Simulation summary

formula, symmetry, case, functional, remark, result, experimental value
SnZrBa2O6, #123, lattice fixed to that of Pb2ZrSnO6, GGA-PBE, doubtful, hole effective mass (harmonic mean over directions) 1.291 m0, -
MgZnO2, P3m1, -1.5% biaxial strain in the (0001) plane, GGA-PBE, -, hole effective mass (harmonic mean over directions) 0.838 m0; strain energy 4.079 meV atom⁻¹; average in-plane stress (σxx + σyy)/2 (tensile > 0) -3.717 GPa, -
ScLuSi2O7, #5, -, GGA-PBE, -, hole effective mass (harmonic mean over directions) 2.774 m0, -
AlScGaInO6, #8, "ε_biax = +1.5% in the (001) plane, all other strains zero", GGA-PBEsol, doubtful, hole effective mass (harmonic mean over directions) 3.284 m0, -
KLaHfTiO6, F-43m, at 3 GPa, r²SCAN+rVV10, doubtful, hole effective mass (harmonic mean over directions) 1.298 m0, -
HfGe3O8, #47, -, GGA-PBE, -, hole effective mass (harmonic mean over directions) 1.702 m0, -
Ti2HfSr3O9, #65, "(001) biaxial strain, ε = +2%", GGA-PBEsol, -, hole effective mass (harmonic mean over directions) 1.299 m0; average in-plane stress (σxx + σyy)/2 (tensile > 0) 7.114 GPa, -
delafossite AlCuO2, #166, -, GGA-PBE, doubtful, hole effective mass (harmonic mean over directions) 1.469 m0, "hole mass 0.9 m_e (delafossite 3R, single crystal, in the basal plane, 300 K, ARPES)"
Na3H6TaO7, R3, +1.6% biaxial strain in the (0001) plane, LDA, doubtful, hole effective mass (harmonic mean over directions) 5.138 m0, -
thortveitite-type In2Si2O7, -, "(001) biaxial strain, ε = +1%", mBJ, doubtful, hole effective mass (harmonic mean over directions) 2.721 m0, -
ordered Mg0.5Zn0.5Te, #156, -, GGA-PBE, -, hole effective mass (harmonic mean over directions) 0.288 m0, -
SnGeN2, Ima2, -, RPBE+D3, -, hole effective mass (harmonic mean over directions) 0.632 m0, -
TaYO4, #125, -, LDA, doubtful, hole effective mass (harmonic mean over directions) 3.443 m0, -
HfPbLa2O6, #148, -, PBE+U, -, hole effective mass (harmonic mean over directions) 0.970 m0; Hill-averaged shear modulus GH 43.83 GPa; VRH Young's modulus 113.0 GPa; c11 190.1 GPa; c12 95.93 GPa, -
NbK3O8, #121, -, r²SCAN, doubtful, hole effective mass (harmonic mean over directions) 4.336 m0, -
InCu2ScO4, #12, "(001) biaxial strain, ε = -3%", LDA, doubtful, hole effective mass (harmonic mean over directions) 2.625 m0; strain energy 18.50 meV atom⁻¹, -